Calculated properties

DFT-LDA run on L12 PtNi3 (Pm-3m) finished: V/N = 11.3 Å3/atom
PET-OMAD-S (machine-learned potential) run on Ru3Ir (P63/mmc) finished: V/N = 13.5 Å3/atom
RPA@r2SCAN run on AlB2-type VB2 (P6/mmm) finished: formation energy from the elements = -0.72 eV per atom [experimental value: formation enthalpy -203.8 kJ/mol (hexagonal, 298 K)]
PET-MAD-S 1.6 (machine-learned potential) run on NbAs (I4_1md) finished: elastic constant C44 = 92.83 GPa, Voigt-Reuss-Hill Poisson ratio ν_VRH = 0.262, polycrystalline P-wave velocity = 5.854 km s⁻¹, isotropic aggregate VS = 3.324 km s⁻¹, θD^el = 423.2 K [experimental value: Debye temperature 450 K (Weyl semimetal phase, single crystal, calorimetric, thermal relaxation calorimetry)]
DFT (PBEsol) run on Ti2Ni3 (Cmcm) finished: V/N = 12.4 Å3/atom
rVV10 run on L12 FePt3 (Pm-3m) (remark: not the ground state) finished: magnetic moment = 1.10 μB per atom [experimental value: Fe0.25Pt0.75 (alloy, Fm-3m): saturation moment per atom 0.94 μB (4.2 K, magnetization)]
hybrid DFT (HSE06) run on Y2BiO2 (I4/mmm) finished: calculated bandgap energy = 0.00 eV [experimental value: band gap 0 eV (a metal, no gap)]
hybrid DFT (HSE06) run on Fe4Ti2SiGe (P4/mmm), (3,3) superlattice finished: mass per unit volume = 7.659 g/cm3, average nearest-neighbor distance = 2.450 Å, unit-cell parameter a = 4.006 Å, unit-cell edge length c = 17.02 Å, mean interatomic distance between germanium and its 8 nearest neighbouring atoms = 2.466 Å, mean interatomic distance between silicon and its 8 nearest neighbouring atoms = 2.442 Å
r2SCAN+rVV10 run on Hf2TaWSi2 (Pmn2_1), (2,2) superlattice finished: calculated bandgap energy = 0.00 eV
HISS run on AgPtB (P-3m1), 4 + 4 superlattice finished: calculated bandgap energy = 0.00 eV
SOGGA run on Cu10InPb (Pmmm) finished: near-Fermi-level density of states (DOS, window half-width ≈ 0.4 eV) = 0.288 states/eV per atom
TPSS run on CaRu2Ni3 (P6/mmm) finished: magnetic moment = 0.47 μB per atom